Computed values

With GGA-PBEsol, we obtain for Ni1 P1 (Pbca) a volume of 12.3 Å³/atom. In experiments on it, the volume is 12.72 Å³/atom (diffraction).

Calculations on a substitutional In impurity at the Cd site (In_{Cd}) in Cd3 S4 Zn1 (P-43m) (1 out of 12) with PET-MAD-S 1.6 (machine-learned potential) yield a substitution energy of 0.48 eV.

Calculations on the (010) surface of TaNbO5 (P21/m) (3.8 Å film) with HSE06@PBE yield an electron affinity of 3.26 eV.

Calculations on rhombohedral BN with MS2 (remark: doubtful: it includes the strain energy of another functional's geometry) yield a formation energy of -1.31 eV/atom. In the lab, it shows a formation enthalpy of -247.6 kJ/mol, or -1.283 eV/atom (r-BN (rhombohedral), 298 K, derived from measured w-BN to r-BN transformation enthalpy, transformation enthalpy calorimetry).